Formula & Symmetry & Functional & V/N [Å^3/atom] & experiment \\
\hline
mercury chloride (HgCl₂) & R3̄m, No. 166 & rev-vdW-DF2 & 25.9 & HgCl2 (Pnma): volume 27.37 Å³/atom (diffraction) \\